DFT results

Task: estimate the DFT-LDA result for PbPd3 (Pm-3m).
Answer: density of states within about 0.4 eV of the Fermi level 0.469 states/eV per atom

Task: estimate the r²SCAN result for Al4Co6NiFe (Pmmm) (2 + 2 superlattice).
Answer: density of states within about 0.4 eV of the Fermi level 0.458 states/eV per atom, spin polarisation near the Fermi level -28.32 % and largest spin moment on one atom 2.961 μB

Q: What does AM05 give for AlZn2Rh4Ti (P4/mmm)?
A: The density of states within about 0.4 eV of the Fermi level is 0.245 states/eV per atom.

Task: estimate the MS-B86bl result for PtNiYbAs2 (P4/mmm) (2 + 2 superlattice).
Answer: density of states within about 0.4 eV of the Fermi level 0.536 states/eV per atom

Q: What does GGA-PBEsol give for molybdenum hemicarbide (Mo2C) (P-3m1)?
A: The density of states within about 0.4 eV of the Fermi level is 0.515 states/eV per atom, the shear modulus (Hill average) is 153.7 GPa, the Young's modulus (Hill average) is 391.6 GPa, the elastic constant C11 is 506.0 GPa, the elastic constant C12 is 142.2 GPa and the elastic constant C13 is 203.4 GPa.
When Mo2C (Pbcn) is measured, the shear modulus is 139 GPa (ultrasonic pulse-echo). When Mo2C (phase not stated) is measured, the Young's modulus is 540 GPa.

Task: estimate the GGA-PBEsol result for NiMnPdCo (R3m) (1 + 1 superlattice) (remark: doubtful).
Answer: density of states within about 0.4 eV of the Fermi level 1.473 states/eV per atom, spin polarisation near the Fermi level -19.53 %, highest zone-centre vibration of the computed cell 275.3 cm⁻¹ and largest spin moment on one atom 1.268 μB

Q: What does r²SCAN give for BaCaPt4Bi2Sb2 (Pm) (1 + 1 superlattice)?
A: The density of states within about 0.4 eV of the Fermi level is 0.469 states/eV per atom.

Task: estimate the BEEF-vdW result for TiZrLa2SiGe (P222) (2 + 2 superlattice).
Answer: density of states within about 0.4 eV of the Fermi level 1.271 states/eV per atom

Task: estimate the DFT-LDA result for Ir2Ti2SiGe (Pmn2_1).
Answer: density of states within about 0.4 eV of the Fermi level 0.671 states/eV per atom

Task: estimate the SCAN result for MoCs2Br6 (P-3m1).
Answer: density of states within about 0.4 eV of the Fermi level 0.299 states/eV per atom, spin polarisation near the Fermi level 99.79 % and largest spin moment on one atom 1.736 μB

Q: What does AM05 give for LuY (P-6m2) (1 + 1 superlattice)?
A: The density of states within about 0.4 eV of the Fermi level is 1.632 states/eV per atom.

Task: estimate the HSE result for Al2RuFe (P4/mmm).
Answer: density of states within about 0.4 eV of the Fermi level 0.274 states/eV per atom, spin polarisation near the Fermi level -11.56 % and largest spin moment on one atom 2.704 μB

Q: What does r²SCAN give for Au2PdSe (Cmcm)?
A: The density of states within about 0.4 eV of the Fermi level is 0.340 states/eV per atom.

Q: What does DFT-LDA give for gold (Au) (P6/mmm)?
A: The density of states within about 0.4 eV of the Fermi level is 0.271 states/eV per atom.

Q: What does GGA-PBEsol give for Mo3V3Si2 (R32) (1 + 1 superlattice)?
A: The density of states within about 0.4 eV of the Fermi level is 0.500 states/eV per atom.

Q: What does PBEsol+SOC give for GaTi2Sc2Ge (P4mm) (1 + 1 superlattice)?
A: The density of states within about 0.4 eV of the Fermi level is 1.034 states/eV per atom, the largest spin moment on one atom is 0.236 μB and the largest orbital moment on one atom, in size is 0.004 μB.